{"formula": "HfIrAg", "sg": "#63", "xc": "HSE", "formation energy [eV atom⁻¹]": -0.51}
{"formula": "In2Ga4PSb5", "sg": "P3m1", "xc": "BEEF-vdW", "power reflection coefficient at 589 nm [%]": 45.63, "RI at 589 nm": 4.607, "optical constant k at λ = 589 nm": 1.568, "RI at 193 nm": 0.787, "optical constant k at λ = 193 nm": 2.044}
{"formula": "SrCu4Ge3", "sg": "P4/mmm", "xc": "MACE-MPA-0 (machine-learned potential)", "formation energy [eV atom⁻¹]": -0.18}
{"formula": "NbS", "sg": "#187", "xc": "r²SCAN", "density of states within about 0.2 eV of the Fermi energy [states/eV per atom]": 0.604, "⟨v_F⟩ [10⁵ m/s]": 5.723}
{"formula": "Nb5MnPt4", "sg": "P4/mmm", "xc": "GGA-PBEsol", "cell volume per atom [Å³/atom]": 15.5}
{"formula": "Ir3Ni2", "sg": "#166", "xc": "PBEsol+DMFT", "largest persistent d-electron local moment in the paramagnet [Bohr magnetons]": 0.188, "largest instantaneous d-shell magnetic moment [Bohr magnetons]": 1.052, "mass enhancement m*/m": 1.373}
{"formula": "Ba2MgF6", "sg": "I4/mmm", "case": "+1.5% shear strain between [001] and [100]", "xc": "HSE", "calculated band gap E_g [eV]": 9.08}
{"formula": "RuZn7", "sg": "#225", "xc": "PET-OMat-S (machine-learned potential)", "cell volume per atom [Å³/atom]": 14.4}
{"formula": "RhSn2", "sg": "#140", "case": "(110)-plane biaxial strain: +2%, cell clamped out of plane", "xc": "r²SCAN", "avg. NN distance r_NN [Å]": 2.832, "smallest first-neighbour distance of tin [Å]": 2.823, "largest Sn–ligand distance in the first coordination shell [Å]": 3.613}
{"formula": "AuCu2Al", "sg": "#216", "xc": "r2SCAN+rVV10", "remark": "doubtful: it includes the strain energy of another functional's geometry", "formation energy [eV atom⁻¹]": -0.22}
{"formula": "NiVO4", "sg": "#13", "case": "-2.25% [010] uniaxial strain, lateral dimensions fixed", "xc": "PBEsol+DMFT", "largest persistent d-electron local moment in the paramagnet [Bohr magnetons]": 0.830, "largest instantaneous d-shell magnetic moment [Bohr magnetons]": 1.397, "mass enhancement m*/m": 3.096}
{"formula": "CrNi4", "sg": "I4/m", "xc": "MACE-MPA-0 (machine-learned potential)", "formation energy [eV atom⁻¹]": 0.00}
{"formula": "ZnAl2SnN4", "sg": "#6", "case": "Pm-type order, 62% pairs of dissimilar atoms", "xc": "PET-OMat-S (machine-learned potential)", "energy relative to the Pm ordering with 46% unlike pairs [meV per atom]": -1.929}
{"formula": "BaNbS3", "sg": "#221", "xc": "HSE", "cell volume per atom [Å³/atom]": 22.8}
{"formula": "HfW2O8", "sg": "#164", "xc": "rev-vdW-DF2", "unit cell dimension a [Å]": 5.909, "unit cell dimension c [Å]": 5.891, "D_calc [g/cm^3]": 6.284, "avg. NN distance r_NN [Å]": 1.810}
{"formula": "HgF", "sg": "#139", "case": "external pressure of 1 GPa", "xc": "evGW0@PBEsol", "calculated band gap E_g [eV]": 3.12}
{"formula": "PdO2F2", "sg": "P-1", "case": "+1.6% biaxial strain in the (100) plane", "xc": "r2SCAN+D3(BJ)", "remark": "doubtful", "directionally averaged hole effective mass (harmonic mean) [m_0]": 3.293}
{"formula": "Xe", "sg": "#69", "xc": "GW (G0W0 from PBEsol)", "calculated band gap E_g [eV]": 9.50, "observed": "Xe (solid): band gap 9.3 eV (at normal density)"}
{"formula": "LaYTi2O6", "sg": "#123", "xc": "r²SCAN", "D_calc [g/cm^3]": 5.876, "avg. NN distance r_NN [Å]": 2.100, "unit cell dimension a [Å]": 3.901, "unit cell dimension c [Å]": 7.792, "average distance from the Ti site to its 6 nearest neighbors [Å]": 1.950}
{"formula": "WRu4Al3", "sg": "I4/mmm", "xc": "PET-OMat-S (machine-learned potential)", "bulk modulus B_0 [GPa]": 228}
{"formula": "C10H8N2S2", "sg": "P21/c", "case": "at 3 GPa", "xc": "r2SCAN+D3(BJ)-ATM", "m_e* [m_0]": 1.15}
{"formula": "Ba2ScTaO6", "sg": "#123", "xc": "DFT-LDA", "calculated lowest direct band-gap energy E_dir [eV]": 1.151, "observed": "Ba2ScTaO6 (Fm-3m): band gap 4.66 eV (powder, diffuse reflectance)"}
{"formula": "Mn2Co3Si", "sg": "#65", "case": "biaxially strained by +1.5% in the (001) plane", "xc": "GGA-PBEsol", "largest Mn–ligand distance in the first coordination shell [Å]": 2.839, "relative change in the (001) interplanar spacing [%]": -1.556}
{"formula": "C12H4N4S3", "sg": "#33", "case": "external pressure of 3 GPa", "xc": "HSE06+D3(BJ)", "calculated lowest direct band-gap energy E_dir [eV]": 1.794}
{"formula": "Hg2InBi5", "sg": "#8", "xc": "GGA-PBEsol", "cell volume per atom [Å³/atom]": 28.7}
{"formula": "ScAuAl", "sg": "#190", "case": "biaxially strained by -1.6% in the (10-10) plane", "xc": "HSE", "remark": "doubtful: the k-mesh, or the interpolation on it, may be too coarse", "E(ε) − E(0) [meV per atom]": 5.479}
{"formula": "Sc3As2Se", "sg": "#194", "case": "ε_[0001] = +3%, uniaxial", "xc": "r²SCAN", "calculated band gap E_g [eV]": 0.00}
{"formula": "K2MnF5", "sg": "P4/mmm", "xc": "HSE", "remark": "not the ground state", "calculated band gap E_g [eV]": 2.73}
{"formula": "K2ZrF6", "sg": "P-62m", "case": "on the lattice of K2UF6", "xc": "r²SCAN", "c33 [GPa]": 86.61, "c44 [GPa]": 13.08, "Voigt-Reuss-Hill Poisson ratio ν_VRH": 0.254, "isotropic aggregate V_P [km/s]": 4.104, "transverse elastic wave velocity in the polycrystal [km/s]": 2.358, "θ_D from the mean sound velocity [K]": 314.1}
{"formula": "AuCd2GaS4", "sg": "I-42m", "xc": "mBJ", "remark": "doubtful", "directionally averaged hole effective mass (harmonic mean) [m_0]": 1.183}
{"formula": "NiIr2Se4", "sg": "C2/m", "xc": "r²SCAN", "average distance from the Ir site to its 7 nearest neighbors [Å]": 2.551}
{"formula": "Lu2Cu2SrPbS6", "sg": "#38", "xc": "r2SCAN+rVV10", "formation energy [eV atom⁻¹]": -1.68}